Formula  Space group  System  Theory  Remark  Result  experimental value
Nb₁₂AlGe₂Te  No. 202  -  DFT (PBEsol)  -  net magnetic moment 0.00 μB/atom  -
SnCl₂F₂  No. 71  -  rev-vdW-DF2  -  formation energy -1.70 eV/atom  -
TaAs₂ (tantalum arsenide)  No. 12  -  r²SCAN+rVV10  -  formation energy -0.56 eV/atom  -
HfIrSi (hafnium iridium silicide)  No. 109  -  DFT (PBE)  -  density 12.62 g/cm³; energy above competing phases 329 meV/atom; cohesive energy 6.85 eV/atom; states at Fermi level 0.65 per eV per atom  -
BeCrF₆ (beryllium chromium fluoride)  No. 148  -  r²SCAN+U  -  largest atomic moment 1.65 μB; magnetisation 0.29 T; lead of parallel spins over the best other order 3 meV per magnetic atom  -
Na₅AgSb₂S₆  No. 6  -  a calculation of effective masses (r²SCAN on HSE06's structure, without spin-orbit coupling)  -  electron mass in the lightest direction 0.53 mₑ; electron mass in the heaviest direction 0.85 mₑ; density-of-states mass of the electrons 0.63 mₑ; electrons' distance to the next band at their edge 0.63 eV; electrons' least distance to the next band, among the states near their edge 0.48 eV; distance from the electrons' edge to the other spin's 0.00 eV  -
TlI₃ (thallium iodide)  No. 12  -  r²SCAN+rVV10  -  lowest optical vibration at Γ 19 cm⁻¹; highest vibration at Γ, with the longitudinal shift 158 cm⁻¹  -
Th2CH3  P-3m1  -  isotropic Eliashberg theory in r²SCAN  -  superconducting temperature by isotropic Eliashberg theory 15.6 K  -
Rb₃SbTe₄  No. 217  -  r²SCAN+rVV10  -  net magnetic moment 0.00 μB/atom  -
Ba₂SbTe₂F₃  No. 156  -  HSE06 with spin-orbit coupling  -  band gap with spin-orbit coupling in HSE06 1.15 eV; spin splitting at the valence edge in HSE06 94 meV; spin splitting at the conduction edge in HSE06 21 meV; Rashba coefficient of the conduction edge in HSE06 0.74 eV Å; share of the conduction edge's spins on one axis in HSE06 50 %; overall share of the conduction edge's spins on one axis in HSE06 50 %  -
SmVO₄ (samarium vanadium oxide)  No. 88  -  HSE06 hybrid DFT  4f levels left out  computed band gap 4.50 eV  -
LaZn2Ga2  I4/mmm  temperature: 300  PET-MAD, anharmonic (SCPH), on a structure that the potential relaxed and DFT didn't  -  lowest static frequency in the superlattice at 300 K by SCPH in a learned potential 39 cm⁻¹; static frequency of the softest mode that doubles the cell at 300 K by SCPH in a learned potential 46 cm⁻¹; anharmonicity σ, with zero-point motion, at 300 K by SCPH in a learned potential 0.27; vibrational free energy at 300 K by SCPH in a learned potential -45.0 meV per atom; temperature from which it is stable by SCPH in a learned potential 0.0 K; anharmonicity σ, without zero-point motion, at 300 K by SCPH in a learned potential 0.27  -
Zn₂SiH₂F₆  No. 64  -  HSE06+D3  -  computed least direct gap 5.98 eV; density 3.30 g/cm³; energy above competing phases 88 meV/atom  -
Hg₂GeSe₂S₂  No. 5  -  r2SCAN meta-GGA  -  hole mass in the heaviest direction 4.95 mₑ; density-of-states mass of the holes 1.46 mₑ; holes' distance to the next band at their edge 0.22 eV; holes' least distance to the next band, among the states near their edge 0.14 eV  -
RbYO2  R-3m  -  r²SCAN+rVV10  -  computed band gap 4.11 eV  -
Li₆Al₅H₅ (lithium aluminum hydride)  No. 166  wavelength: 633, thickness: 10  r²SCAN+rVV10, from the optical spectrum  -  plasma energy of the free electrons 5.09 eV  -
LaBi₂O₆ (lanthanum bismuth oxide)  No. 162  -  r2SCAN meta-GGA  -  density 7.51 g/cm³; energy above competing phases 101 meV/atom; cohesive energy 4.54 eV/atom; states at Fermi level 0.41 per eV per atom  -
MgGa₂Te₄ (magnesium gallium telluride)  No. 82  temperature: 300, carriers: electrons, doping: 19  r²SCAN's bands with HSE06's correction to the gap (with spin-orbit coupling)  -  computed band gap with spin-orbit coupling 1.91 eV  -
CaPt2O6  P-31m  -  r2SCAN meta-GGA  -  formation energy -1.14 eV/atom  -
PdTe (palladium telluride)  No. 160  -  r²SCAN, from the optical spectrum  -  plasma energy of the free electrons 3.75 eV  -
Ba2(CN2)Br2  C2/m  -  r2SCAN meta-GGA  -  formation energy -1.66 eV/atom  -
fluorite-type SrBr₂  -  -  r²SCAN+rVV10  -  volume 33.1 Å³/atom  SrBr2 (P4/n): volume = 32.08 Å³/atom (diffraction)
KAlTe₂ (potassium aluminum telluride)  No. 140  -  r2SCAN meta-GGA  -  density 4.07 g/cm³; energy above competing phases -68 meV/atom; cohesive energy 3.21 eV/atom  -
K₃Nb₃O₆(BO₃)₂  No. 189  -  HSE06 hybrid DFT  -  computed band gap 3.49 eV  -
Na4O(O2)  C2/m  -  r²SCAN+rVV10  -  formation energy -1.25 eV/atom  -
ScHO  No. 216  -  r²SCAN+D4  -  net magnetic moment 0.00 μB/atom  -
LiAlGe (lithium aluminum germanide)  No. 129  -  DFT (PBEsol)  -  formation energy -0.24 eV/atom  -
LiBiW2O8  C2  -  DFT (PBEsol)  -  formation energy -2.03 eV/atom  -
Cs₂SrHfO₄ (cesium strontium hafnium oxide)  No. 7  -  r2SCAN meta-GGA  -  density 5.06 g/cm³; energy above competing phases 58 meV/atom; cohesive energy 5.32 eV/atom  -
RbBF₄  No. 216  -  HSE06 hybrid DFT  -  computed band gap 9.40 eV  -
InGa₂Se₃ (indium gallium selenide)  No. 63  -  r²SCAN+rVV10  -  formation energy -0.66 eV/atom  -
Yb2CdPb  P4/mmm  -  BEEF-vdW  -  volume 29.4 Å³/atom  -